{"compound": "CsRb2Fe2F9", "space_group": "P63/mmc", "method": "PBE+U", "volume per atom [Å^3/atom]": 18.3}
{"compound": "trigonal CuBiSe₂", "space_group": "P3m1", "method": "PBE+D3(BJ)", "volume per atom [Å^3/atom]": 26.4}
{"compound": "tetragonal CsSnI₂Br", "space_group": "P4/mmm", "method": "LDA", "volume per atom [Å^3/atom]": 41.6}
{"compound": "orthorhombic GeSi₂O₆", "space_group": "C222", "system": "+2.4% biaxial strain parallel to (001)", "method": "CHGNet 0.3.0 (machine-learned potential)", "volume per atom [Å^3/atom]": 15.1}
{"compound": "orthorhombic TaWMo", "space_group": "Fmm2", "system": "-3% biaxial strain parallel to (001)", "method": "MACE-MPA-0 (machine-learned potential)", "volume per atom [Å^3/atom]": 16.2}
{"compound": "trigonal In₂PSb", "space_group": "P3m1", "method": "PBE+D3(BJ)", "volume per atom [Å^3/atom]": 29.8}
{"compound": "tetragonal CoAgCu₆", "space_group": "P4/mmm", "system": "-3% biaxial strain parallel to (001)", "method": "SevenNet-0 (machine-learned potential)", "volume per atom [Å^3/atom]": 12.4}
{"compound": "cubic germanium(IV) nitride", "space_group": "I4̄3d", "method": "SevenNet-l3i5 (machine-learned potential)", "volume per atom [Å^3/atom]": 11.6}
{"compound": "orthorhombic WMo₂Si₆", "space_group": "C222", "system": "[001] axis strained uniaxially by -2.4%", "method": "TPSS", "volume per atom [Å^3/atom]": 13.2}
{"compound": "Hg2SSe", "space_group": "P3m1", "system": "+1.5% uniaxial strain along [0001]", "method": "PET-MAD-S 1.6 (machine-learned potential)", "volume per atom [Å^3/atom]": 28.1}
{"compound": "rhombohedral ScInN₂", "space_group": "R3̄m", "method": "PET-OMAD-S (machine-learned potential)", "volume per atom [Å^3/atom]": 11.8}
{"compound": "cubic PbNbO₃", "space_group": "Pm3̄m", "system": "-1.2% biaxial strain parallel to (001)", "method": "PET-OMAD-S (machine-learned potential)", "volume per atom [Å^3/atom]": 13.0}
{"compound": "Cd2SSe", "space_group": "P-4m2", "method": "PET-OMAD-S (machine-learned potential)", "volume per atom [Å^3/atom]": 26.4}
{"compound": "orthorhombic Nb₂WMoSe₈", "space_group": "Imm2", "system": "-1.5% biaxial strain parallel to (010)", "method": "PBE+D3(BJ)", "volume per atom [Å^3/atom]": 20.0}
{"compound": "rutile hafnium dioxide", "space_group": "P4₂/mnm", "method": "PBEsol", "volume per atom [Å^3/atom]": 12.5, "lab value": "HfO2 (P21/c): volume 11.53 Å³/atom (diffraction)"}
{"compound": "Al3PAs2", "space_group": "Imm2", "system": "at 3 GPa", "method": "CHGNet 0.3.0 (machine-learned potential)", "volume per atom [Å^3/atom]": 21.6}
{"compound": "monoclinic RuNi₃Ge₂Si₂", "space_group": "Pm", "method": "PBE", "volume per atom [Å^3/atom]": 13.4}
{"compound": "monoclinic TiNb₂TaC₄", "space_group": "P2/m", "system": "[010] axis strained uniaxially by +1.2%", "method": "r²SCAN+rVV10", "volume per atom [Å^3/atom]": 11.0}
{"compound": "SnGe", "space_group": "R3m", "system": "-0.8% biaxial strain in the (0001) plane", "method": "MACE-MPA-0 (machine-learned potential)", "volume per atom [Å^3/atom]": 28.9}
{"compound": "tetragonal bismuth tetroxide", "space_group": "P4₂/mnm", "method": "r2SCAN", "volume per atom [Å^3/atom]": 15.4, "lab value": "BiO2 (P21/m): volume 23.80 Å³/atom (298 K, diffraction)"}
{"compound": "zinc-blende GaSb", "space_group": "F-43m", "system": "-3% uniaxial strain along [111]", "method": "LDA", "volume per atom [Å^3/atom]": 27.2}
{"compound": "orthorhombic Pb₃CdSeTe₃", "space_group": "Pmmm", "system": "[010] axis strained uniaxially by -3.6%", "method": "r2SCAN", "volume per atom [Å^3/atom]": 30.8}
{"compound": "orthorhombic MnFe₂CoNi₈", "space_group": "Pmm2", "system": "[010] axis strained uniaxially by -1.2%", "method": "MEAM (force field)", "volume per atom [Å^3/atom]": 11.2}
{"compound": "rhombohedral Sc₃AlO₆", "space_group": "R32", "method": "SevenNet-l3i5 (machine-learned potential)", "volume per atom [Å^3/atom]": 11.1}